When orthorhombic ordered Ga0.75Al0.25P [Pmm2, no. 25] is calculated with DFT (PBEsol), the unit-cell edge length a is 3.850 angstrom, the cell parameter along the b axis is 7.701 angstrom and the lattice parameter c is 5.444 angstrom.

We ran DFT (PBEsol) on Sc_Hf in hexagonal ordered Hf0.5Zr0.5 [P-6m2, no. 187] (1/18 substitution) and found that its unit-cell edge length a is 3.174 angstrom, its lattice parameter c is 5.053 angstrom, its mean distance between the dopant and its 12 nearest neighbours is 3.159 angstrom and its atomic volume change ΔΩ/Ω0 is 0.141 %.

When monoclinic ordered In0.75Ga0.25Te0.5Se0.5 [C2, no. 5] is calculated with r2SCAN meta-GGA, the unit-cell edge length a is 10.84 angstrom, the cell parameter along the b axis is 8.560 angstrom, the lattice parameter c is 6.731 angstrom, the crystal density is 5.606 g cm⁻³, the mean NN distance is 2.712 angstrom and the β (conventional cell) is 128.3 degrees.

When orthorhombic ordered In0.5Al0.5N [Pna21, no. 33] is calculated with r2SCAN meta-GGA, the unit-cell edge length a is 5.715 angstrom, the cell parameter along the b axis is 6.647 angstrom, the lattice parameter c is 5.362 angstrom, the crystal density is 5.538 g cm⁻³, the mean NN distance is 1.954 angstrom and the closest atom–atom distance is 1.881 angstrom.

When stannite SnHgCu2S4 is calculated with DFT (PBE), the unit-cell edge length a is 5.643 angstrom and the lattice parameter c is 11.05 angstrom. When SnHgCu2S4 (I-42m) is measured, a = 5.577 Å (powder X-ray diffraction).

We ran DFT (PBEsol) on rhombohedral ordered PbS0.6Te0.4 [R-3m, no. 166] and found that its unit-cell edge length a is 4.321 angstrom, its lattice parameter c is 52.85 angstrom, its crystal density is 8.088 g cm⁻³, its mean NN distance is 3.032 angstrom and its closest atom–atom distance is 2.962 angstrom.

We ran DFT-LDA on orthorhombic Zn2BaAs2 [Pnma, no. 62] and found that its unit-cell edge length a is 9.734 angstrom, its cell parameter along the b axis is 4.189 angstrom, its lattice parameter c is 10.65 angstrom, its crystal density is 6.393 g cm⁻³, its mean NN distance is 2.612 angstrom and its closest atom–atom distance is 2.453 angstrom. As measured, it has a = 10.01, b = 4.246, c = 10.91 Å (diffraction, on the paper's own axes).

We ran DFT (PBEsol) on Cu substituting for Pt in FePtNi [P3m1] (11.1% Cu) and found that its unit-cell edge length a is 2.624 angstrom, its lattice parameter c is 6.249 angstrom, its mean distance between the dopant and its 12 nearest neighbours is 2.614 angstrom and its atomic volume change ΔΩ/Ω0 is -1.377 %.

We ran DFT (PBEsol) on Ag substituting for Cu (site 2 of 4) in Co2PtCu4 [R3m] (under -3.6% of biaxial strain in the (0001) plane, 25% Ag) and found that its unit-cell edge length a is 2.485 angstrom, its lattice parameter c is 46.06 angstrom, its mean distance between the dopant and its 12 nearest neighbours is 2.619 angstrom and its atomic volume change ΔΩ/Ω0 is 3.716 %.

When tetragonal PbGeSi14 [P-42m, no. 111] is calculated with DFT (PBEsol), the unit-cell edge length a is 5.524 angstrom and the lattice parameter c is 11.05 angstrom.

When rhombohedral ordered Sc0.5Al0.5N [R-3m, no. 166] is calculated with DFT (PBE), the unit-cell edge length a is 3.057 angstrom and the lattice parameter c is 14.82 angstrom.

When Cd_In (site 2 of 2) in monoclinic InScYN3 [C2/m, no. 12] (doped with 25% cadmium) is calculated with r2SCAN meta-GGA, the unit-cell edge length a is 10.44 angstrom, the cell parameter along the b axis is 4.719 angstrom, the lattice parameter c is 6.715 angstrom, the mean distance between the dopant and its 6 nearest neighbours is 2.485 angstrom and the atomic volume change ΔΩ/Ω0 is 0.556 %.